Computed values

Within r²SCAN, WB6O12 in R-3 is found to have a bulk modulus of 48 GPa.

Within r²SCAN+rVV10, Cu3VSeS3 in R3m is found to have a bulk modulus of 48 GPa.

Mg5Pd5Sb in R3m was studied in r²SCAN+rVV10, where its bulk modulus equals 91 GPa.

Zr3S2 in P63/mmc was studied in r²SCAN, where its bulk modulus equals 132 GPa.

Sc2Tb2BaLi2Te6 in R-3m was studied in r²SCAN, where its bulk modulus equals 49 GPa.

In2CdGeN4 in I-4 was studied in r²SCAN, where its bulk modulus equals 151 GPa.

FeMnN2 in P-4m2 was studied in r²SCAN, where its bulk modulus equals 160 GPa.

Within r²SCAN, GaCo4Fe3 in R-3m is found to have a bulk modulus of 210 GPa.

Within r²SCAN, AlInAu2Te4 in I222 is found to have a bulk modulus of 15 GPa.

Within r²SCAN+D4, AuI (gold(I) iodide) in Cmcm is found to have a bulk modulus of 13 GPa. In the lab, AuI (P42/ncm) shows a bulk modulus of 18.1 GPa (295 K, synchrotron powder XRD in a diamond-anvil cell to 3.3 GPa).

Within r²SCAN, LaMg5Sb9Se9S11 in P1 is found to have a bulk modulus of 22 GPa.

Within r²SCAN, BaSr2As2O8 in R-3m is found to have a bulk modulus of 87 GPa.

Within r²SCAN+rVV10, theta-Ga2Cu is found to have a bulk modulus of 100 GPa.

GeO2 (germanium dioxide) in I41/amd was studied in PBEsol, where its bulk modulus equals 182 GPa. In the lab, GeO2 (tetragonal, P42/mnm) shows a bulk modulus of 259 GPa.

SrGe2O5 in Cmce was studied in r²SCAN, where its bulk modulus equals 123 GPa.

vysotskite (palladium sulfide) in P42/m was studied in r²SCAN+rVV10, where its bulk modulus equals 131 GPa.